Calculated properties

formula; symmetry; case; functional; remark; calculated bandgap [eV]; experiment
orthorhombic Fe2PtAu3Ir2 intermetallic; Pmmm, no. 47; -1.6% equibiaxial strain in (010); PBEsol+DMFT; -; 0.0; -
NbRh2Cu3Al2; P3m1; -; TM; -; 0.0; -
TiW2Al5; P4/mmm; -; BEEF-vdW; -; 0.0; -
Nb3Au; Pm-3n; +3% biaxial strain in the (111) plane; HSE12; -; 0.0; unstrained Nb3Au (Pm-3n): band gap 0 eV (a metal, no gap)
monoclinic La6GeTe3S2; C2/m, no. 12; -; HSE12s+SOC; -; 0.0; -
orthorhombic aluminium titanate; Pnnm, no. 58; external pressure of 20 GPa; DD-PBE0; -; 6.8; -
orthorhombic SrCaGeO4; Cmcm, no. 63; -; PBEsol+U; -; 2.8; -
tetragonal Ti5CuAl4 intermetallic; P4/mmm, no. 123; -; HSE06; -; 0.0; -
tetragonal platinum zinc antimonide (Pt6ZnSb); P4/mmm, no. 123; -1.2% equibiaxial strain in (001); r2SCAN; -; 0.0; -
monoclinic tin titanium bromide (SnTiBr6); C2/m, no. 12; constrained to the SnZrBr6 lattice; HSE06+D3; -; 1.7; -
Co3CuO; Pm-3m; -; BEEF-vdW; -; 0.0; -
tetragonal Ce2Se2BrCl; P-4m2, no. 115; uniaxial strain ε = +1% along [001]; PBEsol; -; 0.0; -
Y3Co7Ir2; R-3m; -; PBEsol+DMFT; -; 0.0; -
orthorhombic Pb3SnSeTe2S; Pmm2, no. 25; +0.8% equibiaxial strain in (001); evGW0@r2SCAN; doubtful: the k-points may have missed a band edge, or a crossing of bands; 0.5; -
hexagonal barium cobalt silicide (BaCo2Si); P6_3/mmc, no. 194; -1.2% equibiaxial strain in (0001); HSE06; -; 0.0; -
trigonal Pb4Cd4S7Se; P3m1, no. 156; -; LDA; -; 0.7; -
orthorhombic scandium silver hafnium sulfide (ScAgHfS4); Imma, no. 74; -; r2SCAN+rVV10; -; 1.0; -
tetragonal NaMnAsO4; I-4, no. 82; UUD spin structure; MS-PBEl; -; 1.8; -
Lu6As3Sb2Bi; C2/m; -; PBEsol; -; 0.0; -
rhombohedral CdGa4Sb4Se; R3m, no. 160; +0.8% equibiaxial strain in (0001); HSE06; -; 0.7; -
Ag5PO4F2; Amm2; +1.5% uniaxial strain along [100]; HSE06; -; 1.6; -
trigonal MgZn5Se2Te4; P3m1, no. 156; +2.4% equibiaxial strain in (0001); DD-RSH-CAM; -; 2.0; -
rhombohedral Sn3AsO4F3; R3, no. 146; -; DSH; -; 5.9; -
CdS; R-3m; -; r2SCAN+D3(BJ); -; 1.3; CdS (phase not stated): band gap 2.43 eV (298 K, direct, bulk value)